Q: What does PET-OMat-S+D3(BJ) (machine-learned potential) give for ordered GaSe0.5S0.5 (P-6m2)?
A: The formation energy from the elements is -0.6 eV/atom.

Q: What does r²SCAN give for Ba2GaO6Sb (P4/mmm)?
A: The formation energy from the elements is -2.4 eV/atom.

Task: estimate the LDA result for ordered Hf0.5Zr0.5GeSe4 (Pmm2) (under 7.5 GPa pressure).
Answer: mean atomic volume 21 Å^3/atom

Task: estimate the SevenNet-l3i5 (machine-learned potential) result for TaSbS5 (Cmcm).
Answer: lowest q = 0 optical phonon frequency ν_opt (minus sign if imaginary) -113.1 1/cm

Q: What does r²SCAN give for In4PbTe7 (P-3m1)?
A: The density of states within about 0.4 eV of the Fermi energy is 0.262 states/eV per atom.

Task: estimate the PBE+D3(BJ) result for B6N5P (Cm).
Answer: mean atomic volume 11 Å^3/atom

Task: estimate the r²SCAN+D4 result for fluorite-type Al2Cu (Fm-3m) (under biaxial strain of -1% in the (001) plane).
Answer: mean atomic volume 15 Å^3/atom
In the lab, unstrained Al2Cu (I4/mcm) shows a volume of 14.96 Å³/atom (diffraction).

Task: estimate the RPBE result for cubic perovskite O3SnSr.
Answer: mean atomic volume 14 Å^3/atom
When O3SnSr (Pnma) is measured, the volume is 13.07 Å³/atom (diffraction).

Q: What does rev-vdW-DF2 give for Mo3N4Zr (P-3m1) (under 6 GPa pressure)?
A: The density of states within about 0.2 eV of the Fermi energy is 0.383 states/eV per atom.

Task: estimate the PBEsol result for Br8CdLi3Na3 (C2/m) (under biaxial strain of +0.75% in the (100) plane).
Answer: lattice constant a 11.40 Å, length of lattice vector b 11.48 Å, c lattice constant 8.034 Å, crystal density 3.741 g/cc, average nearest-neighbor distance ⟨dNN⟩ 2.804 Å and smallest first-neighbour distance of lithium 2.760 Å

Q: What does PBE give for Au2Br2ClNa (P3m1) (under 0.5 GPa pressure) (remark: without LO-TO splitting)?
A: The highest phonon wavenumber at q = 0 (without LO–TO splitting) is 153 1/cm.

Q: What does r²SCAN give for a two-dimensional crystal of AlCl3 (biaxial in-plane strain ε = -1%)?
A: The ΔE vs. the undeformed cell is 1.850 meV per atom and the average in-plane stress σ2D (+ tensile, − compressive) is -0.626 N/m.

Task: estimate the r²SCAN result for ReS4W (P-6m2).
Answer: density of states within about 0.2 eV of the Fermi energy 0.565 states/eV per atom

Q: What does rev-vdW-DF2 give for AlB7P8 (Pmm2) (under 4 GPa pressure)?
A: The mean atomic volume is 15 Å^3/atom.

Q: What does PBE give for B2CaLi4O6 (Pnnm) (under biaxial strain of -1.5% in the (100) plane)?
A: The first-shell Ca bond distance (max.) is 2.462 Å and the lattice strain perpendicular to the (100) planes is 1.575 %.

Task: estimate the PBEsol result for CoPt2Si6 (P-3m1).
Answer: crystal density 7.743 g/cc, average nearest-neighbor distance ⟨dNN⟩ 2.362 Å, lattice constant a 3.939 Å and ⟨dNN⟩ (Pt site, 8-fold coordination) 2.477 Å